Crystal & Symmetry & Functional & Remark & Result & lab value \\
\hline
Sr5Au2N2 & C2/m & r2SCAN+rVV10 & - & orbital-resolved DOS at EF for Sr 4d (eV⁻¹ per Sr atom) 0.23; orbital-resolved DOS at EF for Au 5d (eV⁻¹ per Au atom) 0.020; orbital-resolved DOS at EF for N 2p (eV⁻¹ per N atom) 0.29 & - \\
rhombohedral Ac₂RhCl & R3̄m & r2SCAN+rVV10 & - & dNN(Ac–Rh) 2.95 Å; dNN(Ac–Cl) 3.39 Å & - \\
orthorhombic ScZrZn & Cmcm & DFT (r2SCAN) & - & nearest-neighbour Zn–Zn distance 2.61 Å; dNN(Sc–Zn) 2.92 Å; dNN(Zr–Zn) 2.93 Å & - \\
orthorhombic Zr₃Ag & Imm2 & DFT (r2SCAN) & - & average volume per atom 21.6 Å^3/atom & Zr3Ag (P4/mmm): volume = 20.78 Å³/atom (diffraction) \\
SrSc2Pt2 & I4/mmm & DFT (r2SCAN) & - & formation enthalpy -1.07 eV per atom & - \\
ZrNb2Al4 & I4/mmm & DFT (r2SCAN) & - & bare Drude plasma energy 2.09 eV; lowest principal unscreened plasma frequency 2.01 eV; lowest plasmon energy 17.58 eV; solar energy absorption of an opaque layer 43 %; T_lum (film thickness 10 nm) 22 %; hyperbolic spectral bandwidth Δ(ħω) 0.00 eV & - \\
tetragonal ScPt₄ZnGa₂ & P4/mmm & DFT (r2SCAN) & - & average volume per atom 15.3 Å^3/atom & - \\
V2Ga5 & P4/mbm & DFT (r2SCAN) & - & volume-normalised absorption cross-section of a small spherical particle in water over 400–700 nm 10 μm²/μm³; volume-normalised absorption cross-section of a small spherical particle in water over 700–1350 nm 2.6 μm²/μm³ & - \\
hexagonal Ta₇Ir₆B₈ & P6/m & DFT (r2SCAN) & - & R at λ = 450 nm 51 %; R at λ = 550 nm 56 %; R at λ = 633 nm 61 %; R at λ = 650 nm 61 % & - \\
orthorhombic BaRh₂Zn₃ & Cmcm & DFT (r2SCAN) & - & orbital-resolved DOS at EF for Ba 5d (eV⁻¹ per Ba atom) 0.56; orbital-resolved DOS at EF for Rh 4d (eV⁻¹ per Rh atom) 0.40; orbital-resolved DOS at EF for Zn 3d (eV⁻¹ per Zn atom) 0.012 & - \\
monoclinic Sr₂Ca₂IrO₆ & C2 & DFT (r2SCAN) & - & mean Sr Bader volume 16.0 Å³; mean Ca Bader volume 12.0 Å³; mean Ir Bader volume 11.8 Å³; mean O Bader volume 14.0 Å³ & - \\
rhombohedral HgInAsSe & R3m & GW (G0W0 from HSE06) & - & calculated energy gap 0.30 eV & - \\
monoclinic K₂PmSmS₄ & P2/m & hybrid DFT (HSE06) & 4f levels left out & calculated energy gap 3.13 eV & - \\
LiNb3O8 & Cmcm & DFT (r2SCAN) & - & mean Li Bader volume 3.6 Å³; mean Nb Bader volume 9.7 Å³; mean O Bader volume 16.3 Å³ & - \\
orthorhombic K₂EuF₆ & Immm & DFT (r2SCAN) & - & effective valence band density of states (300 K) 9.5e+20 per cm³; separation of the two highest valence bands in the VBM spin channel 0.00 eV; absolute energy difference between the majority- and minority-spin VBMs 0.16 eV & - \\
tetragonal Pd₁₄AgSb & P4/mmm & DFT (r2SCAN) & - & average imaginary part of the interband relative permittivity (800–2500 nm) 57 & - \\
rhombohedral La₄Ir₂Ag & R3̄m & r2SCAN+rVV10 & - & Re(ε) at 633 nm -4.0; imaginary permittivity ε″ at 633 nm 13 & - \\
Sc5Zn24 & I-43m & DFT (r2SCAN) & - & position of the reflectivity dip 540 nm; reflectance at the dip 58 % & - \\
rhombohedral Ca₆Tc₂N₆H & R3̄ & DFT (r2SCAN) & - & resistivity–mean free path product along the worst axis 59.8 ×10⁻¹⁶ Ω m²; spin polarization of the current 32 % & - \\
hexagonal Zr₃Nb₂Sn₃ & P6₃/mcm & DFT (r2SCAN) & - & lightness (L*) 77; a* (CIELAB colour) 2; b* coordinate in CIELAB colour space 7; colour coordinate C* (CIELAB) 7 & - \\
rhombohedral Ba₂Cu₂Zn₁₅ & R3̄m & DFT (r2SCAN) & - & interband ε2 at 0.5 eV 131; interband ε2 at 0.75 eV 73; interband ε2 at 1 eV 51; interband ε2 at 1.25 eV 41; interband ε2 at 1.5 eV 33; interband ε2 at 2 eV 25 & - \\
orthorhombic VMnRuPt & Pmmm & DFT (r2SCAN) & - & average partial charge on vanadium by Bader partitioning 1.17 e; average partial charge on manganese by Bader partitioning 0.75 e; average partial charge on ruthenium by Bader partitioning -0.61 e; average partial charge on platinum by Bader partitioning -1.31 e & - \\
orthorhombic TaNb₂In & Cmmm & DFT (r2SCAN) & - & bare Drude plasma energy 5.48 eV; lowest principal unscreened plasma frequency 4.21 eV; lowest plasmon energy 19.08 eV; solar energy absorption of an opaque layer 39 %; T_lum (film thickness 10 nm) 20 %; hyperbolic spectral bandwidth Δ(ħω) 0.00 eV & - \\
monoclinic Tl₃NpSe₃ & P2₁/m & r2SCAN+rVV10 & - & average volume per atom 32.6 Å^3/atom & - \\
orthorhombic Mg₂InSbN₄ & Pmn2₁ & DFT (r2SCAN) & - & C11 246 GPa; C12 92.9 GPa; C13 78.9 GPa; C22 217 GPa; C23 79.1 GPa; C33 219 GPa & - \\
Cu2CoTeO6 & C2/c & r2SCAN+U & - & formation enthalpy -0.99 eV per atom & - \\
V5MoRu4 & P4/mmm & DFT (r2SCAN) & - & electric field gradient (EFG) Vzz at molybdenum nuclei 6.54 ×10²¹ V/m²; Mo-site field-gradient asymmetry parameter 0.00; Mo quadrupolar coupling magnitude 3.48 MHz; highest zero-field quadrupole resonance frequency of the Mo nuclei 1.04 MHz & - \\
SrCu5As3 & Cmcm & DFT (r2SCAN) & - & formation enthalpy -0.34 eV per atom & - \\
tetragonal Ni₂IrSb & P4/mmm & DFT (r2SCAN) & - & interband ε2 at 0.5 eV 25; interband ε2 at 0.75 eV 30; interband ε2 at 1 eV 40; interband ε2 at 1.25 eV 39; interband ε2 at 1.5 eV 34; interband ε2 at 2 eV 33 & - \\
hexagonal ZrTaNi₆ & P6̄m2 & DFT (r2SCAN) & - & orbital-resolved DOS at EF for Zr 4d (eV⁻¹ per Zr atom) 0.29; orbital-resolved DOS at EF for Ta 5d (eV⁻¹ per Ta atom) 0.58; orbital-resolved DOS at EF for Ni 3d (eV⁻¹ per Ni atom) 0.31 & - \\
orthorhombic La₂Mg₄IrCu & Amm2 & DFT (r2SCAN) & - & mean La Bader volume 26.6 Å³; mean Mg Bader volume 12.5 Å³; mean Ir Bader volume 45.0 Å³; mean Cu Bader volume 36.4 Å³ & - \\
rhombohedral Hf₄O & R3̄ & DFT (r2SCAN) & - & g(EF) 0.23 per eV per atom & - \\